Computed values

ordered Hf₀.₅Zr₀.₅O₂ (space group P2₁/m, no. 11)
functional: r²SCAN
remark: doubtful
hole eff. mass (directional harmonic avg.): 1.628 m0

wurtzite zinc monosulfide
functional: LDA
hole eff. mass (directional harmonic avg.): 0.431 m0
experimental value: hole mass = 0.49 m_e (in the basal plane, top)

InGaAl₂O₆ (space group R3, no. 146)
functional: r²SCAN
remark: doubtful
hole eff. mass (directional harmonic avg.): 1.806 m0

demicheleite-(Cl) (bismuth thiochloride), -1% biaxial strain parallel to (001)
functional: r²SCAN+D3(BJ)
hole eff. mass (directional harmonic avg.): 0.817 m0
strain energy: 0.635 meV per atom
average in-plane stress (tensile positive): -0.383 GPa